HSEsol gives monoclinic AuRbCl3 [C2/m, #12] a volume of 30 Å³ per atom. r²SCAN+rVV10 gives orthorhombic PdMgCsF5 [Pnma, #62] a volume of 16 Å³ per atom. r2SCAN gives orthorhombic Pd2MgSr2 [Immm, #71] a volume of 26 Å³ per atom. r²SCAN+rVV10 predicts that simple cubic bismuth [Pm-3m, #221] has a volume of 34 Å³ per atom. When Bi (R-3m) is measured, the volume is 34.99 Å³/atom (4 K, diffraction). PBE gives PrOs4Si2 [Cmmm] a volume of 16 Å³ per atom. HSE06 predicts that cubic lead indium tantalate [Fm-3m, #225] has a volume of 14 Å³ per atom. r²SCAN+U gives monoclinic ordered MnBr0.5Cl1.5 [P21, #4] a volume of 24 Å³ per atom. r²SCAN+U predicts that orthorhombic TiCuCsF7 [Cmcm, #63] has a volume of 16 Å³ per atom. r2SCAN predicts that AcI3 [P63/m] has a volume of 43 Å³ per atom. r2SCAN gives tetragonal Zr2SrBaO3N2 [P4mm, #99] a volume of 16 Å³ per atom. r²SCAN+rVV10 predicts that tetragonal AgCsCl2 [I4/mcm, #140] has a volume of 32 Å³ per atom. Experiment gives AgCsCl2 (Cmcm) a volume of 29.84 Å³/atom (diffraction). r²SCAN+rVV10 gives Mn2O3 [C2/c] a volume of 10 Å³ per atom. Measurements on Mn2O3 (Ia-3) find a volume of 10.45 Å³/atom (diffraction). r²SCAN+U gives rhombohedral V4MnO5 [R-3m, #166] a volume of 10 Å³ per atom. HSE06 predicts that orthorhombic Ga2BiOF7 [Imm2, #44] has a volume of 14 Å³ per atom. r²SCAN+rVV10 predicts that monoclinic ZrCuCsTe3 [P21/m, #11] has a volume of 33 Å³ per atom. PBE predicts that La3V2N7 [I4/mmm] has a volume of 13 Å³ per atom. r2SCAN gives tetragonal iron(II) chromate [I-4, #82] a volume of 19 Å³ per atom. r2SCAN predicts that hexagonal Zn3Ni2Ca [P6/mmm, #191] has a volume of 15 Å³ per atom. r²SCAN+rVV10 gives hexagonal rubidium magnesium chloride [P63/mmc, #194] a volume of 25 Å³ per atom. r2SCAN gives cubic LaKCs2F6 [Fm-3m, #225] a volume of 23 Å³ per atom. r²SCAN+D4 predicts that SiH2F2 [P21/c] has a volume of 13 Å³ per atom. r²SCAN+rVV10 gives cubic ordered Cd0.5Zn0.5Cl2 [Fd-3m, #227] a volume of 27 Å³ per atom. PBE gives orthorhombic TiPbB2O6 [Pmn21, #31] a volume of 13 Å³ per atom. r²SCAN+rVV10 predicts that monoclinic YBH4Br2 [C2/m, #12] has a volume of 18 Å³ per atom.